crystal, symmetry, case, functional, result, experiment
RuPt, "P-6m2, No. 187", at 8 GPa, DFT-LDA, average volume per atom 13.6 Å³/atom, -
AlB2-type tantalum diboride, "P6/mmm, No. 191", -, DFT-LDA, frequency of the lowest Γ-point optical mode (negative values denote imaginary frequencies) 417.2 cm-1, -
GeSi7, R3m, -3% biaxial strain in the (0001) plane, Tersoff (force field), ΔE vs. the undeformed cell 25.00 meV atom⁻¹; ⟨σ∥⟩ (tension positive) -6.758 GPa, -
W₂Mo₂S₇Se, "P3m1, No. 156", "-1.5% biaxial strain in the (0001) plane, other dimensions held", HSE06@PBE, calculated bandgap 1.18 eV, -
Na₂TaNbO₆, "R3, No. 146", "+3% biaxial strain in the (0001) plane, other dimensions held", GGA-PBEsol, calculated Eg (direct) 2.676 eV, -
phosgenite-type Pb₂CO₃Br₂, -, at 5 GPa, LAK, hole effective mass mh* harmonically averaged over directions 0.750 m_e, -
titanium dioxide, "P6₂22, No. 180", -, HSE03, calculated Eg (direct) 4.898 eV, "TiO2 (anatase, I41/amd): smallest direct gap = 3.5 eV"
Hf2ZrO6, Immm, -, GGA-PBEsol, calculated bandgap 3.41 eV, -
Hg₈S₄Te₃Se, "P3m1, No. 156", -, Stillinger-Weber (force field), elastic constant C44 16.91 GPa, -
Ba₃CaBr₈, "Pm-3m, No. 221", -, GGA-PBE, calculated Eg (direct) 3.866 eV, -
L12 VRh₃, -, -, GGA-PBEsol, volumetric mass density 11.28 g cm⁻³; mean NN distance 2.655 Å; a 3.755 Å; mean V-site bond distance (CN = 12) 2.655 Å, a = 3.795 Å (L1_2)
Ge₂PBr, -, "two-dimensional crystal, +2.4% uniaxial strain along a shortest lattice vector, other dimensions held", GGA-PBE, mean NN distance 2.506 Å; thickness excluding van der Waals radii 8.586 Å; minimum first-shell distance around P 2.422 Å; maximum first-shell bond length around phosphorus 2.489 Å, -
BaFe₂SnO₆, "P4/mmm, No. 123", -, PET-OMat-S (machine-learned potential), VRH shear modulus G 51.90 GPa; E_VRH 138.5 GPa; elastic constant C11 170.7 GPa; elastic constant C12 134.5 GPa; elastic constant C13 103.8 GPa; elastic constant C33 234.7 GPa, -
WMoN₂, "P-6m2, No. 187", P-6m2 order with 6% unlike pairs, SCAN, density of states within about 0.4 eV of the Fermi energy 0.437 states/eV per atom, -
ruthenium diselenide, "P6₃/mmc, No. 194", -, r2SCAN+rVV10, average volume per atom 20.5 Å³/atom, RuSe2 (Pa-3): volume = 17.42 Å³/atom (diffraction)
WC-type vanadium nitride, "P-6m2, No. 187", +3% uniaxial strain along [1-100], GFN1-xTB (tight binding), frequency of the lowest Γ-point optical mode (negative values denote imaginary frequencies) 359.2 cm-1, -